DFT results

TaNaKRbSe₄ (I-4) by AM05 => hole mass (harmonic mean over directions) 1.432 m_e, highest zone-centre vibration of the computed cell 273.5 cm⁻¹
VAlO₄ (F-43m) by PBEsol+U => static dielectric constant 4
Ti3S4Te2 (P-3m1) by HSE06 hybrid DFT => density of states within about 0.2 eV of the Fermi level 0.255 states/eV per atom
α-TeO2 (P41212), -2% biaxial strain in the (110) plane by HSE06 hybrid DFT => calculated band gap 4.0 eV; vs measured: unstrained TeO2 (P41212): band gap 3.58 eV (powder, 295 K, diffuse reflectance)
Zn₂Cd₂STe₃ (P3m1) by AM05 => shear modulus (Hill average) 15.57 GPa, Young's modulus (Hill average) 42.41 GPa, elastic constant C11 68.97 GPa, elastic constant C12 40.18 GPa, elastic constant C13 37.53 GPa
ScMg3 (P63/mmc) by DFT-LDA => density of states within about 0.2 eV of the Fermi level 0.951 states/eV per atom
Cd₃HgS₂Se₂ (Pmm2) by mBJ => mean electron effective mass 0.18 m_e
Al₄PAs₂Sb (Pmm2) by DFT (PBEsol) (remark: doubtful) => mean electronic relative permittivity 10.05, long-wavelength refractive index (mean over directions) 3.170